Simulation summary

NbPtS3Se [Pm], neutral S vacancy (site 1 of 3), 24-atom cell
functional: r2SCAN+D3(BJ)
mean outward shift of the defect site's first shell of neighbours: -0.042 Å
largest shift of a host atom: 0.231 Å

MgPbSSe [P2/m], neutral Pb-on-S antisite, 32-atom cell
functional: LAK
net spin moment of the cell: 2 μB
largest spin moment on one atom: 0.874 μB

B2 C1 Ca1 Pt2 [I4/mmm], neutral native platinum interstitial, 30-atom cell, from the pure elements
functional: r2SCAN
formation energy: 3.15 eV

Co1 Fe8 Ni2 Pt5 [P-1], far pair
functional: WC
density of states within about 0.4 eV of the Fermi level: 0.810 states/eV per atom
spin polarisation near the Fermi level: -49.38 %
net spin moment of the cell: 55.65 μB
largest spin moment on one atom: 2.939 μB

Ba2Sr2HfTiS8 [Amm2]
functional: MACE-MPA-0 (machine-learned potential)
highest zone-centre vibration of the computed cell: 447.9 cm⁻¹

Ag2 Al8 Cu3(110) surface [Cmmm], 13.7 Å film
functional: HSE06
theoretical band gap: 0.00 eV

Ba1 Bi2 Mn2 [I4/mmm]
functional: PBEsol
remark: not the ground state
density of states within about 0.2 eV of the Fermi level: 0.941 states/eV per atom
spin polarisation near the Fermi level: -46.68 %
largest spin moment on one atom: 3.814 μB
measured: ordered moment 3.83 μB (ThCr2Si2-type, single crystal, for Mn, 4 K, single-crystal neutron diffraction)

C1 Co1 Zr1(10-10) surface [P-62m], 20.6 Å film
functional: r2SCAN
surface energy: 2.29 J/m²

Ge4 Sn1 Te5(010) surface [Cm], 8.4 Å film
functional: rVV10
ionization energy: 4.62 eV

Al5 Mo2 Ru1 [P4/mmm], silver substituting for ruthenium, 1 in 4
functional: optB88-vdW
density of states within about 0.4 eV of the Fermi level: 0.630 states/eV per atom

Ba1 Bi2 O4 [R-3m]
functional: rVV10
formation energy: -1.81 eV per atom

CaNb2Ru3 [P4/mmm], Mn substituting for Ru (14-fold site), 1 in 12
functional: PBEsol
substitution energy: 0.34 eV